{"compound": "rhombohedral KNa2TlCl6", "space_group": "No. 146", "method": "r2SCAN+rVV10", "theoretical direct band gap [eV]": 2.97, "theoretical band gap including spin-orbit coupling [eV]": 2.92}
{"compound": "Ba4PtRe2O12", "space_group": "C2/m", "method": "r2SCAN", "theoretical direct band gap [eV]": 1.21, "theoretical band gap including spin-orbit coupling [eV]": 0.84}
{"compound": "rhombohedral La3PrZr4O14", "space_group": "No. 166", "method": "HSE06", "remark": "4f levels left out", "theoretical direct band gap [eV]": 5.54}
{"compound": "LuVO4", "space_group": "Cmcm", "method": "HSE06", "theoretical direct band gap [eV]": 4.86, "theoretical band gap including spin-orbit coupling [eV]": 4.82, "experiment": "LuVO4 (I41/amd): optical gap = 3.76 eV (at an unstated temperature, by optical absorption, on a single crystal), band gap = 3.76 eV (optical absorption)"}
{"compound": "rhombohedral Cs3Y2(NH2)9", "space_group": "No. 167", "method": "HSE06", "theoretical direct band gap [eV]": 4.15, "theoretical band gap including spin-orbit coupling [eV]": 4.15}
{"compound": "AlAs3O9", "space_group": "Cc", "method": "HSE06", "theoretical direct band gap [eV]": 4.96, "theoretical band gap including spin-orbit coupling [eV]": 4.94}
{"compound": "tetragonal La3CrN5", "space_group": "No. 140", "method": "HSE06", "theoretical direct band gap [eV]": 1.29, "theoretical band gap including spin-orbit coupling [eV]": 1.21}
{"compound": "orthorhombic LiAgThSe3", "space_group": "No. 63", "method": "HSE06", "theoretical direct band gap [eV]": 2.66, "theoretical band gap including spin-orbit coupling [eV]": 2.36, "theoretical smallest same-k valence-to-conduction gap with SOC [eV]": 2.63}
{"compound": "MgSO4", "space_group": "Pnma", "method": "GW (G₀W₀@r2SCAN)", "theoretical direct band gap [eV]": 9.82, "quasiparticle residue at the top of the valence band": 0.82, "renormalisation factor Z at the conduction-band minimum": 0.87}
{"compound": "C10H12O3", "space_group": "P-1", "method": "HSE06", "theoretical direct band gap [eV]": 4.68, "theoretical band gap including spin-orbit coupling [eV]": 4.58}
{"compound": "hexagonal CsRb2As", "space_group": "No. 194", "method": "HSE06", "theoretical direct band gap [eV]": 0.51, "theoretical band gap including spin-orbit coupling [eV]": 0.31, "theoretical smallest same-k valence-to-conduction gap with SOC [eV]": 0.50}
{"compound": "orthorhombic LaOS", "space_group": "No. 64", "method": "GW (G₀W₀@r2SCAN)", "theoretical direct band gap [eV]": 3.62, "quasiparticle residue at the top of the valence band": 0.78, "renormalisation factor Z at the conduction-band minimum": 0.80, "theoretical band gap including spin-orbit coupling [eV]": 3.06, "theoretical smallest same-k valence-to-conduction gap with SOC [eV]": 3.63, "experiment": "band gap = 2.56 eV (powder, diffuse reflectance)"}